{"compound": "CuCdS2", "space_group": "P-4m2", "method": "PBE", "computed Eg [eV]": 0.0}
{"compound": "cubic SrZrO3", "space_group": "Pm-3m", "system": "under biaxial strain of +2% in the (111) plane", "method": "PBEsol", "cell volume per atom [Å³ per atom]": 14, "experiment": "unstrained SrZrO3 (Pnma): volume 13.79 Å³/atom (diffraction)"}
{"compound": "VW", "space_group": "R-3m", "method": "r2SCAN", "remark": "doubtful", "density of states within about 0.4 eV of the Fermi energy [states/eV per atom]": 0.811}
{"compound": "Sr2FeCuO6", "space_group": "Fm-3m", "system": "+2.4% uniaxial strain along [111]", "method": "PBEsol", "remark": "doubtful", "mean strain normal to the load axis [%]": -0.659}
{"compound": "TiSi3C4", "space_group": "P3m1", "method": "LDA", "cell volume per atom [Å³ per atom]": 11}
{"compound": "Fe3Co3Ni4", "space_group": "P4mm", "system": "uniaxial strain ε = -1% along [001]", "method": "PBE", "density of states within about 0.2 eV of the Fermi energy [states/eV per atom]": 0.823, "spin polarization near the Fermi level [%]": -59.38, "maximum site-projected spin moment [μB]": 2.646, "energy difference ΔE with respect to the unstrained lattice [meV/atom]": 0.738, "stress along the uniaxial loading direction (positive for tension) [GPa]": -1.940}
{"compound": "ordered Si0.5Ge0.5", "space_group": "P-3m1", "method": "PBEsol", "softest optical mode frequency at q = 0 (negative if unstable) [1/cm]": 52.69}
{"compound": "HfZr4S5Se5", "space_group": "P3m1", "system": "in the unit cell of HfTi4S5Se5", "method": "PBE", "density of states within about 0.4 eV of the Fermi energy [states/eV per atom]": 0.188}
{"compound": "B3 ZnO", "method": "revPBE", "computed smallest direct gap [eV]": 0.925, "experiment": "band gap 3.27 eV (zinc blende)"}
{"compound": "calcite LuBO3", "space_group": "R-3c", "method": "HSEsol", "computed Eg [eV]": 6.9}
{"compound": "BaPbTi2O6", "space_group": "Pmm2", "system": "[001], [010] shear strain component = +4.5%", "method": "PBE", "remark": "doubtful", "hole effective mass (harmonic mean over directions) [m₀]": 1.067}
{"compound": "Si3Ge2Sn", "space_group": "P3m1", "system": "under biaxial strain of -0.5% in the (0001) plane", "method": "GFN1-xTB (tight binding)", "remark": "without LO-TO splitting", "maximum zone-center phonon frequency (no LO-TO splitting) [1/cm]": 452}
{"compound": "CuMnO2", "space_group": "P-1", "system": "under biaxial strain of +2.4% in the (100) plane", "method": "TPSS", "net magnetic moment μ [μB/atom]": 0.0}
{"compound": "MgGeO3", "space_group": "C2/m", "method": "rigid-ion Morse (force field)", "remark": "without LO-TO splitting", "maximum zone-center phonon frequency (no LO-TO splitting) [1/cm]": 886, "experiment": "MgGeO3 (R-3): highest zone-centre phonon 722 cm⁻¹ (powder, Raman and infrared spectroscopy)"}
{"compound": "rock-salt PbTe", "space_group": "Fm-3m", "method": "PBEsol", "bulk modulus B0 [GPa]": 45, "experiment": "bulk modulus 45.6 GPa (rock salt, 0 K, ultrasonic wave velocity in single crystal)"}
{"compound": "Zn3SeTe2", "space_group": "I-4m2", "system": "+1.2% uniaxial strain along [001]", "method": "PBEsol", "remark": "without LO-TO splitting", "maximum zone-center phonon frequency (no LO-TO splitting) [1/cm]": 206}
{"compound": "TiCu", "space_group": "R-3m", "method": "EAM (force field)", "remark": "doubtful: it relaxed to a cell whose proportions differ from the given one's by over 8%", "cell volume per atom [Å³ per atom]": 15, "experiment": "TiCu (P4/mmm): volume 14.08 Å³/atom (diffraction)"}
{"compound": "HfZrTaO6", "space_group": "P3m1", "system": "[11-20], [0001] shear strain component = +3.38%", "method": "PET-MAD-S 1.6 (machine-learned potential)", "energy difference ΔE with respect to the unstrained lattice [meV/atom]": 7.200, "shear stress component [GPa]": 6.393}
{"compound": "Fe7Co4Ni3", "space_group": "P4mm", "system": "[110], [001] shear strain component = +2.25%", "method": "MACE-MPA-0 (machine-learned potential)", "energy difference ΔE with respect to the unstrained lattice [meV/atom]": 2.412, "shear stress component [GPa]": 2.928}
{"compound": "CuAl5", "space_group": "P-3m1", "system": "uniaxial strain ε = -3% along [0001]", "method": "MACE-MPA-0 (machine-learned potential)", "cell volume per atom [Å³ per atom]": 15}
{"compound": "KMnBi", "space_group": "P4/nmm", "method": "PBEsol", "mass density [g cm⁻³]": 5.697, "mean NN distance [Å]": 3.034, "a-axis length [Å]": 4.612, "c lattice constant [Å]": 8.306, "Bi-site bond length averaged over the 4 nearest neighbours [Å]": 2.803, "experiment": "a = 4.747 Å (295 K, neutron powder diffraction)"}
{"compound": "Janus SnSSe", "space_group": "P3m1", "system": "+0.75% biaxial strain in the (0001) plane", "method": "HSE06@PBE", "computed smallest direct gap [eV]": 1.777}
{"compound": "MnFe2", "space_group": "P-3m1", "system": "under biaxial strain of -4.5% in the (0001) plane", "method": "PET-OMat-S (machine-learned potential)", "softest optical mode frequency at q = 0 (negative if unstable) [1/cm]": 153.9}
{"compound": "HfNb7C2N6", "space_group": "Pmm2", "system": "-1.2% biaxial strain in the (100) plane", "method": "r2SCAN", "computed Eg [eV]": 0.0}